How well do first-principles methods describe BaZnFeF7 (P21/c)?

### Volume
| source | value | notes |
|---|---|---|
| r2SCAN+U | 13.19 Å³/atom | calculated |
| experiment | 13.37 Å³/atom | 293 K, diffraction |